With HSE06@PBE, we obtain for Ge2SeSnTe2 (space group No. 8) a calculated direct gap Eg,dir of 0.727 eV.
With HISS, we obtain for In7Pb5 (space group No. 25) (under biaxial strain of +2.25% in the (001) plane) (remark: doubtful) a strain energy per atom of 3.001 meV/atom.
Calculations on CoPt3 (space group Pm-3m) (-1.5% uniaxial strain along [110]) with MEAM (force field) yield a strain energy per atom of 2.310 meV/atom and a uniaxial stress (tension positive) of -3.551 GPa.
Calculations on HfSb (space group R3m) with SCAN (remark: doubtful: it includes the strain energy of another functional's geometry) yield a heat of formation of -0.41 eV per atom.
With PET-OMAD-S (machine-learned potential), we obtain for PbCd4S3Se2 (space group C2/m) a V/N of 21.9 Å³ per atom.
With HSE06, we obtain for Li2GeS3 (space group Imm2) a calculated VBM–CBM gap of 2.36 eV.
With AM05, we obtain for AsCa2Ni3 (space group No. 166) (remark: doubtful: it includes the strain energy of another functional's geometry) a heat of formation of -0.36 eV per atom.
Calculations on CaCl6GeIn2 (space group No. 146) with PBEsol yield a V/N of 28.3 Å³ per atom.
Calculations on HfPdFeGa (space group I-4m2) (+3.6% shear strain between [001] and [110]) with r2SCAN yield a magnetic moment per atom of 0.00 Bohr magnetons per atom.
Calculations on Co3Ir (space group No. 44) (under biaxial strain of +1.6% in the (001) plane) with MACE-MPA-0 (machine-learned potential) yield a V/N of 12.2 Å³ per atom.
With rVV10, we obtain for I6Li2Re (space group No. 162) (remark: not the ground state) a single-crystal elastic constant C44 of 3.92 GPa, a maximum local spin moment of 2.173 μB and a Poisson's ratio (Hill) of 0.292.
Measurements on unstrained Ga2Se2Te (I41md) find a volume of 28.26 Å³/atom (diffraction). Calculations on Ga2Se2Te (space group No. 109) (under biaxial strain of -0.5% in the (100) plane) with MS2 yield a V/N of 28.8 Å³ per atom.